Simulation summary

Crystal & Space group & System & measured & Functional & Remark & Result \\
\hline
tetragonal RbCsGeBr4 & I4mm, No. 107 & -1% (110) biaxial strain & - & r2SCAN & - & strain normal to the (110) plane 0.827 % \\
SbTeO & I4/mmm & - & - & HSE06 & - & density of states within about 0.2 eV of the Fermi level 0.083 states/eV per atom \\
trigonal AlGa2P2As & P3m1, No. 156 & - & - & PBEsol & - & bulk modulus 80 GPa \\
rhombohedral PbLiF3 & R3m, No. 160 & - & - & HSE06+BSE & - & refractive index at 589 nm with excitons 2.004 \\
orthorhombic Pt4ScHfMg2Sr2 & C222, No. 21 & - & - & optPBE-vdW & - & density of states within about 0.2 eV of the Fermi level 0.465 states/eV per atom \\
trigonal Sc2Sn2S5 & P-3m1, No. 164 & - & - & rVV10 & - & formation energy -1.3 eV per atom \\
tetragonal Ca2SbBr & P4/mmm, No. 123 & - & - & AM05 & - & lowest optical phonon at the zone centre (negative if imaginary) 54.94 cm⁻¹ \\
orthorhombic MoNb4Ta & Cmmm, No. 65 & - & - & PBEsol & - & longitudinal speed of sound in a polycrystal 4.859 km/s; transverse speed of sound in a polycrystal 1.863 km/s; elastic Debye temperature 244.1 K \\
tetragonal CuIr & P4mm, No. 99 & - & - & vdW-DF & - & formation energy 0.1 eV per atom \\
rhombohedral HgCaI2 & R-3m, No. 166 & - & - & rev-vdW-DF2 & - & elastic constant C13 4.60 GPa; elastic constant C33 12.31 GPa; elastic constant C44 4.36 GPa; Poisson's ratio (Hill average) 0.242; longitudinal speed of sound in a polycrystal 1.891 km/s; transverse speed of sound in a polycrystal 1.103 km/s \\
V2W3CN4 & P3m1 & - & - & PET-OMat-S (machine-learned potential) & - & volume 10 Å³ per atom \\
monoclinic BiO2 & C2/c, No. 15 & - & optical gap = 2.0 eV (at an unstated temperature) & HSE06 & doubtful: this method may have relaxed the cell to another structure than the given one & calculated smallest direct gap 2.682 eV \\